Simulation summary

optB86b-vdW predicts that rocksalt lanthanum mononitride (space group No. 225) has a calculated Eg of 0.00 eV. HSEsol predicts that C15 GdFe2 (space group No. 227) has a mean atomic volume of 16.9 Å³/atom. r2SCAN+D3 predicts that nickel hexathiohypodiphosphate (NiPS3) (space group No. 12) (remark: in its own antiferromagnetic order) has a magnetic moment per atom of 0.00 Bohr magnetons per atom. revPBE+D3 predicts that Ba3P3O10Cl (space group No. 29) has a mean atomic volume of 16.8 Å³/atom. Experiment gives it a volume of 16.64 Å³/atom (293 K, diffraction). PBE0 gives naquite (iron monosilicide) a formation energy per atom of -0.12 eV per atom. As measured, it has a formation enthalpy of -80.3 kJ/mol (298 K). OFR2 predicts that HfAu3 (space group No. 59) has a length of lattice vector a of 4.790 Å, a unit-cell parameter b of 6.025 Å and a c-axis lattice parameter of 4.885 Å. BEEF-vdW gives triclinic cupric tungstate a bulk modulus of 72 GPa. When it is measured, the bulk modulus is 139 GPa (triclinic cuproscheelite, high-pressure powder x-ray diffraction). r2SCAN+rVV10 predicts that rubidium iron molybdate (RbFeMo2O8) (space group No. 164) (remark: in its own antiferromagnetic order) has a magnetic moment per atom of 0.00 Bohr magnetons per atom. r2SCAN+rVV10 predicts that Heusler Mn2VAl has a Mn spin moment of 3.25 μB and a V spin moment of 1.98 μB. Experimentally, it has an ordered moment of 1.5 μB (L21, for Mn, 298 K, neutron powder diffraction) and an ordered moment of 0.9 μB (for V, by neutron diffraction). RPBE predicts that C14 Laves phase TiCr2 has a Ti spin moment of 0.00 μB and a Cr spin moment of 0.00 μB. HSE06 hybrid DFT gives RuIn3 (space group No. 136) (structure from r2SCAN relaxation) a calculated minimum direct energy gap of 1.08 eV. vdW-DF2 gives disodium metasilicate (Na2SiO3) (space group No. 36) a length of lattice vector a of 10.638 Å, a unit-cell parameter b of 6.142 Å and a c-axis lattice parameter of 4.896 Å. Experiment gives it a = 10.43, b = 6.02, c = 4.81 Å (diffraction, on the paper's own axes). PBE0 gives Fe2As (space group P4/nmm) a magnetic moment per atom of 2.01 Bohr magnetons per atom. RPBE predicts that post-perovskite CaPtO3 has a G (polycrystalline average) of 63.2 GPa, an E (polycrystalline average) of 163 GPa, a Poisson's ratio of a randomly oriented polycrystal of 0.291, a C11 of 302 GPa, a C12 of 70.5 GPa and a C13 of 43.5 GPa. SCAN gives K4Nb2S11 (space group Pca21) a mean atomic volume of 26.0 Å³/atom. Experimentally, it has a volume of 25.87 Å³/atom (293 K, diffraction). RPBE gives NaOsO3 (space group Pnma) a bulk modulus of 145 GPa. Experimentally, it has a bulk modulus of 152 GPa (orthorhombic perovskite, synchrotron XRD compression to 41 GPa).